Computed values

When Ag2InO4 (I41/a) is calculated with DFT-PBEsol, the lowest zone-center optical phonon frequency (negative if imaginary) is 95.62 cm^-1.
When Co4AlIn2Ge (Pmmm) is calculated with DFT-PBEsol, the lowest zone-center optical phonon frequency (negative if imaginary) is 68.45 cm^-1.
We ran DFT-r2SCAN on Cu2InScO4 (C2/m) and found that its lowest zone-center optical phonon frequency (negative if imaginary) is 72.28 cm^-1, its mean κ_lat (T = 300 K) is 19.32 W/m·K and its average κL at 300 K (isotopically pure) is 19.63 W/m·K.
When K2GaBiO4 (P2/m) is calculated with DFT-r2SCAN (remark: doubtful: two programs disagree under PBEsol), the lowest zone-center optical phonon frequency (negative if imaginary) is -94.26 cm^-1.
We ran rev-vdW-DF2 on 4H-SnS2 (P63mc) (+1% biaxial strain in the (0001) plane) and found that its lowest zone-center optical phonon frequency (negative if imaginary) is 29.12 cm^-1, its mean κ_lat (T = 300 K) is 8.023 W/m·K, its 300 K lattice thermal conductivity (LTC) transverse to the c axis is 11.09 W/m·K, its lattice thermal conductivity in the c direction at 300 K is 1.895 W/m·K and its average κL at 300 K (isotopically pure) is 8.166 W/m·K. In the lab, SnS2 (P-3m1) shows a thermal conductivity of 3.45 W/(m K) (nanostructure, 16 nm, in the basal plane, 295 K, microfabricated thermoelectric measurement platform).
We ran DFT-HSE06 on ZrCo2As2 (I4/mmm) (lattice fixed to that of ZrCo2P2) and found that its lowest zone-center optical phonon frequency (negative if imaginary) is 161.2 cm^-1.
When LaNiZnGa2 (I-4m2) is calculated with HSEsol, the lowest zone-center optical phonon frequency (negative if imaginary) is 26.52 cm^-1.
We ran EAM (force field) on Mo3Ag (P2/m) and found that its lowest zone-center optical phonon frequency (negative if imaginary) is 88.98 cm^-1.
We ran r2SCAN+D3(BJ) on HfTiGe2C4 (P3m1) and found that its lowest zone-center optical phonon frequency (negative if imaginary) is 52.54 cm^-1, its one-third of the trace of the high-frequency dielectric tensor is 11.31 and its n∞ (orientational average) is 3.362.
When LuTaN2O (Ima2) (lattice fixed to that of LaTaN2O) is calculated with DFT-r2SCAN, the lowest zone-center optical phonon frequency (negative if imaginary) is 58.88 cm^-1, the one-third of the trace of the high-frequency dielectric tensor is 7.785 and the n∞ (orientational average) is 2.790.
When InAuNiSn (P3m1) is calculated with DFT-PBEsol, the lowest zone-center optical phonon frequency (negative if imaginary) is 101.6 cm^-1, the phonon-limited basal-plane resistivity at 300 K is 6.495 μΩ cm, the phonon contribution to the c-axis resistivity at 300 K is 17.92 μΩ cm, the dimensionless electron–phonon coupling λel-ph is 0.375 and the electron mean free path at 300 K is 11.96 nm.
When tin ditelluride (P63/mmc) is calculated with vdW-DF3-opt2 (remark: doubtful), the lowest zone-center optical phonon frequency (negative if imaginary) is -32.75 cm^-1.
When Cd4SSe2Te (P-4m2) is calculated with PET-OMat-S (machine-learned potential), the lowest zone-center optical phonon frequency (negative if imaginary) is 33.27 cm^-1.
When HfTiSi (P4/nmm) is calculated with DFT-HSE06, the lowest zone-center optical phonon frequency (negative if imaginary) is 110.6 cm^-1.
When TiSi5C6 (R3) is calculated with GFN1-xTB (tight binding), the lowest zone-center optical phonon frequency (negative if imaginary) is 187.5 cm^-1.
We ran DFT-PBEsol on K2TlVSe4 (I-42m) (at 0.5 GPa) and found that its lowest zone-center optical phonon frequency (negative if imaginary) is 43.19 cm^-1.